Simulation summary

Q: What does PBE0 give for SrDy2O4 (space group Pnma)?
A: The static k value is 19.8.

Q: What does r2SCAN give for Al4GeS7 (space group Pmn21)?
A: The static k value is 8.4.

Q: What does r2SCANh give for Cs2PbO2 (space group P-1)?
A: The static k value is 8.9.

Q: What does r2SCAN+rVV10, with HSE06's ε∞ give for K2TlGdI6 (space group R3)?
A: The static k value is 6.9.

Q: What does r2SCAN0 give for Na2O2 (space group P-62m)?
A: The static k value is 5.1.

Q: What does B3LYP give for rock-salt ZnO (space group Fm-3m)?
A: The static k value is 32.9.
Experimentally, ZnO (P63mc) has a static permittivity of 9.26.

Task: estimate the r2SCANh result for GeSeS (space group I212121).
Answer: static k value 8.2

Q: What does r2SCAN give for BaZrSi3O9 (space group P-6c2)?
A: The static k value is 8.9.
Experimentally, it has a static permittivity of 7.68 (polycrystal, microwave resonance).